When Cu2SiSe3 (Cc) is calculated with r2SCAN+rVV10, the compression modulus is 76 GPa.

When Tm2Pd3PtSn2 (No. 160) is calculated with GGA-PBE, the compression modulus is 115 GPa.

When SrPdSi (No. 198) is calculated with r2SCAN meta-GGA, the compression modulus is 74 GPa.

We ran r2SCAN+U on CoAl(BO3)2 (No. 148) and found that its compression modulus is 233 GPa.

We ran r2SCAN meta-GGA on ScHf2Ta2N4 (No. 166) and found that its compression modulus is 266 GPa.

When BaGa4 (No. 139) is calculated with r2SCAN meta-GGA, the compression modulus is 54 GPa.

We ran r2SCAN+rVV10 on KNaAu2O4 (P2/m) and found that its compression modulus is 68 GPa.

In experiments on ZrO2 (P21/c), the bulk modulus is 187 GPa (single crystal, average of single-crystal elastic constants from Brillouin scattering). When monoclinic ZrO2 (No. 14) is calculated with GGA-PBE, the compression modulus is 187 GPa.